AlKHF$_{3}$ (Cm, No. 8); r2SCAN+rVV10; volume 13 Å³/atom
magnesium mercury antimonide Mg$_{5}$Hg$_{4}$Sb (P4/mmm, No. 123); GGA-PBEsol; volume 21 Å³/atom
Th3Mg2C (P4132); GGA-PBEsol; volume 24 Å³/atom
LiCaN (P4/nmm); rev-vdW-DF2; volume 12 Å³/atom
CuSe$_{3}$Br (Pmna, No. 53); r2SCAN+rVV10; volume 25 Å³/atom; vs measured: volume = 24.80 Å³/atom (diffraction)
intermetallic Li$_{4}$PdHg$_{2}$Cd (R3m, No. 160); r²SCAN; volume 17 Å³/atom
AlTeI (Pnnm); r2SCAN+rVV10; volume 36 Å³/atom
sodium titanium oxide Na$_{2}$TiO$_{3}$ (C2/c, No. 15); HSE; volume 13 Å³/atom
Pd$_{2}$SBr$_{2}$ (I4$_{1}$/amd, No. 141); r2SCAN+rVV10; volume 29 Å³/atom
intermetallic LiMgPd$_{2}$ (P4/mmm, No. 123); r²SCAN; volume 14 Å³/atom
zabuyelite (Li2CO3) (C2/c); r²SCAN; volume 10 Å³/atom; vs measured: volume = 9.74 Å³/atom (diffraction)
Y$_{2}$GeSbS$_{2}$ (P$\bar{4}$m2, No. 115); GGA-PBEsol; volume 21 Å³/atom
SrHfS$_{3}$ (strontium hafnium sulfide) (Cmcm, No. 63); r2SCAN+rVV10; volume 22 Å³/atom
K2RhGaH6 (Fm-3m); HSE; volume 13 Å³/atom
tetragonal BiOBr (P4/nmm); r²SCAN; volume 22 Å³/atom; vs measured: volume = 20.64 Å³/atom (diffraction)
WMoSe2S2 (P-6m2); r2SCAN+D4; volume 19 Å³/atom